Formula; Space group; Case; Theory; Remark; Result; measured
rock-salt HfN; -; -; PET-OMAD-S (machine-learned potential); -; formation energy -1.94 eV/atom; formation enthalpy -373.6 kJ/mol (cubic, 298 K)
AgLiF4; P21/c; +4.5% strain along [100], no Poisson relaxation; DFT (r2SCAN); -; theoretical smallest direct gap 2.040 eV; -
SrAl2ZrO6; R32; at 12 GPa; HSE06@PBE; -; theoretical smallest direct gap 5.669 eV; -
LiC6; P6/mmm; -; DFT (PBEsol); without LO-TO splitting; highest zone-center phonon frequency 1429 cm-1; highest zone-centre phonon 1595 cm⁻¹ (Raman)
Gd4GeSb7; P1; -; PBE+U; -; net magnetic moment 0.00 μB/atom; -
Al2PAs; R3m; pressure: 1.5 GPa; revPBE+D3(BJ); -; volume 20.5 Å³/atom; -
Fe3InO6; R3; -1% (0001) biaxial strain; DFT (PBEsol); -; strain normal to the (0001) plane 1.027 %; -
ZnGeN2; R3m; pressure: 12 GPa; DFT (PBE); -; theoretical band gap 0.00 eV; ZnGeN2 (Pna21): band gap 3.4 eV (vapor-liquid-solid grown, photoluminescence)